Computed values

ULi3O4 [I4/mmm], +3% uniaxial strain along [100] by PET-OMat-S (machine-learned potential) (remark: without LO-TO splitting) => highest-frequency Γ mode without LO–TO splitting 601 1/cm
Ti6N [P-31m] by r²SCAN (remark: without LO-TO splitting) => highest-frequency Γ mode without LO–TO splitting 552 1/cm
Sc2S3 (scandium sesquisulfide) [R-3], at 0.5 GPa by r2SCAN+D3(BJ) => calculated min. direct gap 2.067 eV [lab value: Sc2S3 (Fddd) at ambient pressure: band gap 2.53 eV (powder, diffuse reflection spectroscopy)]
Zn2Ti3Si [P4/mmm] by r²SCAN => formation energy -0.3 eV per atom
ordered AuGaSe1.5S0.5 [Cm] by GGA-PBEsol => total (electronic + ionic) dielectric constant 11
ordered TiAsTe0.25Se0.75 [C2] by GGA-PBEsol (remark: doubtful: it relaxed to a cell whose proportions differ from the given one's by over 8%) => B_0 107 GPa
TaScC2 [R-3m] by GGA-PBEsol => wavenumber of the lowest-lying optical phonon at the Brillouin zone centre (negative if imaginary) 192.0 1/cm, phonon-limited basal-plane resistivity at 300 K 15.75 μΩ-cm, phonon-limited resistivity along the c axis at 300 K 16.66 μΩ-cm, electron-phonon mass enhancement parameter λ 0.219, electronic mean free path at T = 300 K 16.91 nm
ZrHf5C [Cm] by r²SCAN => calculated VBM–CBM gap 0.0 eV